Within DFT-r2SCAN, La5Cu4Zn (space group P4/mmm, tetragonal) is found to have a volume of 25 Å³ per atom.

Within DFT-PBEsol, Ga3Bi (space group P63/mmc, hexagonal) is found to have a volume of 22 Å³ per atom.

Within DFT-HSE06, TiFeAs (space group P-62m) is found to have a volume of 13 Å³ per atom.

BaP3 (space group C2/m, monoclinic) was studied in PET-OMat-S (machine-learned potential), where its volume equals 25 Å³ per atom.

Within DFT-r2SCAN, Nb2NiAs (space group P21/m, monoclinic) is found to have a volume of 15 Å³ per atom.

Within PET-OMat-S (machine-learned potential), CuHgCo2S4 (space group P2/m) is found to have a volume of 17 Å³ per atom.

Within DFT-PBEsol, ZnSnAsSb (space group I212121, orthorhombic) is found to have a volume of 28 Å³ per atom.

NbIr2 (space group I41/amd) was studied in MACE-MPA-0 (machine-learned potential), where its volume equals 16 Å³ per atom.

Within DFT-r2SCAN, Ni5Pt3Si4 (space group I-42m, tetragonal) is found to have a volume of 13 Å³ per atom.

NbTi2Te2Se4 (space group C2/m, monoclinic) was studied in r²SCAN+rVV10, where its volume equals 25 Å³ per atom.

Pb5S3SeTe (space group Imm2, orthorhombic) was studied in MACE-MPA-0 (machine-learned potential), where its volume equals 30 Å³ per atom.

Within PET-OMat-S (machine-learned potential), Zr4NiGa (space group P4/mcc, tetragonal) is found to have a volume of 19 Å³ per atom.

Hf3ZrO (space group Pm-3m, cubic) was studied in MACE-MPA-0 (machine-learned potential), where its volume equals 18 Å³ per atom.

Within DFT-r2SCAN, Fe2NiPt (space group P4/mmm, tetragonal) is found to have a volume of 13 Å³ per atom.

CoFe (space group Pm-3m, cubic) was studied in DFT-r2SCAN, where its volume equals 11 Å³ per atom. In the lab, it shows a volume of 11.66 Å³/atom (diffraction).

Ag3Br4Cl (space group Cm, monoclinic) was studied in DFT-PBEsol, where its volume equals 26 Å³ per atom.